Computed values

According to GGA-PBEsol, D022 TiAl3 in I4/mmm (remark: without LO-TO splitting) has a highest Γ-point phonon frequency of 350 cm^-1.
According to PET-OMat-S (machine-learned potential), TiTaCu2 in #47 (remark: without LO-TO splitting) has a highest Γ-point phonon frequency of 246 cm^-1.
According to GGA-PBEsol, L12 NbIr3 (remark: without LO-TO splitting) has a highest Γ-point phonon frequency of 173 cm^-1.
At the GGA-PBEsol level, zircon-type LuVO4 (remark: without LO-TO splitting) shows a highest Γ-point phonon frequency of 905 cm^-1. As measured, it has a highest zone-centre phonon of 900 cm⁻¹ (single crystal, polarized micro-Raman spectroscopy).
According to PET-MAD-S 1.6 (machine-learned potential), α-Ti in #194 (biaxially strained by +1.6% in the (0001) plane, cell otherwise fixed) (remark: without LO-TO splitting) has a highest Γ-point phonon frequency of 183 cm^-1.
At the PET-OMat-S+D3(BJ) (machine-learned potential) level, HgZn2SeTe2 in I-4m2 (remark: without LO-TO splitting) shows a highest Γ-point phonon frequency of 192 cm^-1.
At the GGA-PBEsol level, L11 PtCu in R-3m (+1.5% uniaxial strain along [0001]) (remark: without LO-TO splitting) shows a highest Γ-point phonon frequency of 234 cm^-1.
At the GGA-PBEsol level, NbFeSb in F-43m (remark: without LO-TO splitting) shows a highest Γ-point phonon frequency of 271 cm^-1.
According to GGA-PBEsol, ordered Ga0.5Sc0.5N in #156 (remark: without LO-TO splitting) has a highest Γ-point phonon frequency of 675 cm^-1.
According to MACE-MPA-0 (machine-learned potential), Be in #194 (remark: without LO-TO splitting) has a highest Γ-point phonon frequency of 681 cm^-1.
At the GGA-PBEsol level, GaAl2NP2 in #156 ((0001) in-plane biaxial strain of -2.25%) (remark: without LO-TO splitting) shows a highest Γ-point phonon frequency of 580 cm^-1.
At the GGA-PBEsol level, L10 AuCu ((001) in-plane biaxial strain of +0.5%) (remark: without LO-TO splitting) shows a highest Γ-point phonon frequency of 203 cm^-1.
At the PET-OMat-S (machine-learned potential) level, Ta2Ag in #164 (keeping the Mo2Ag lattice) (remark: without LO-TO splitting) shows a highest Γ-point phonon frequency of 192 cm^-1.
According to GGA-PBEsol, zinc blende ZnSe in #216 (under uniaxial strain of -1.6% in the [001] direction) (remark: without LO-TO splitting) has a highest Γ-point phonon frequency of 213 cm^-1. Experiment gives unstrained ZnSe (zincblende, F-43m) a highest zone-centre phonon of 207 cm⁻¹ (Raman scattering).
At the GGA-PBEsol level, HfTi2C3 in #164 (remark: without LO-TO splitting) shows a highest Γ-point phonon frequency of 692 cm^-1.
At the GGA-PBEsol level, TaTiC2 in P4/mmm (remark: without LO-TO splitting) shows a highest Γ-point phonon frequency of 643 cm^-1.
According to PET-OMAD-S (machine-learned potential), YRh3Al in Pm-3m (remark: without LO-TO splitting) has a highest Γ-point phonon frequency of 519 cm^-1.
At the GGA-PBEsol level, D022 NbAl3 (remark: without LO-TO splitting) shows a highest Γ-point phonon frequency of 361 cm^-1.
At the PET-OMAD-S (machine-learned potential) level, CuMgPdSn in #216 (remark: without LO-TO splitting) shows a highest Γ-point phonon frequency of 245 cm^-1.
At the PET-OMat-S (machine-learned potential) level, TaTiC in #160 (remark: without LO-TO splitting) shows a highest Γ-point phonon frequency of 658 cm^-1.
According to DFT-LDA, MgB2 in #191 (keeping the LuB2 lattice) (remark: without LO-TO splitting) has a highest Γ-point phonon frequency of 655 cm^-1.
At the GGA-PBEsol level, tetragonal ZrO2 (at p = 2.5 GPa) (remark: without LO-TO splitting) shows a highest Γ-point phonon frequency of 653 cm^-1. In experiments on ZrO2 (tetragonal, P42/nmc) at ambient pressure, the highest zone-centre phonon is 648 cm⁻¹ (powder, Raman spectroscopy).
According to PET-OMAD-S (machine-learned potential), 4H-ZnS in #186 (initial space group P63mc) (remark: without LO-TO splitting) has a highest Γ-point phonon frequency of 336 cm^-1. In the lab, ZnS (F-43m) shows a highest zone-centre phonon of 277 cm⁻¹ (Raman scattering at room temperature).
According to GGA-PBEsol, ZrTa3C4 in #47 (remark: without LO-TO splitting) has a highest Γ-point phonon frequency of 674 cm^-1.
At the PET-OMAD-S (machine-learned potential) level, ordered AlP0.75As0.25 in #160 (remark: without LO-TO splitting) shows a highest Γ-point phonon frequency of 449 cm^-1.
At the PET-OMAD-S (machine-learned potential) level, Pd3Lu in #221 (remark: without LO-TO splitting) shows a highest Γ-point phonon frequency of 169 cm^-1.
At the PET-OMAD-S (machine-learned potential) level, AuCu3-type ScGa3 (remark: without LO-TO splitting) shows a highest Γ-point phonon frequency of 246 cm^-1.
At the GGA-PBEsol level, AlB2N2P in #119 (under uniaxial strain of -3.6% in the [100] direction) (remark: without LO-TO splitting) shows a highest Γ-point phonon frequency of 962 cm^-1.
At the GGA-PBEsol level, vacancy-ordered double perovskite Rb2PtCl6 (remark: without LO-TO splitting) shows a highest Γ-point phonon frequency of 338 cm^-1.
At the GGA-PBEsol level, Lu3PbC in #221 (keeping the Sc3PbC lattice) (remark: without LO-TO splitting) shows a highest Γ-point phonon frequency of 556 cm^-1.
According to PET-OMAD-S (machine-learned potential), InGa2P3 in #119 (remark: without LO-TO splitting) has a highest Γ-point phonon frequency of 348 cm^-1.
According to PET-OMAD-S (machine-learned potential), LiBeAs in #129 (remark: without LO-TO splitting) has a highest Γ-point phonon frequency of 558 cm^-1.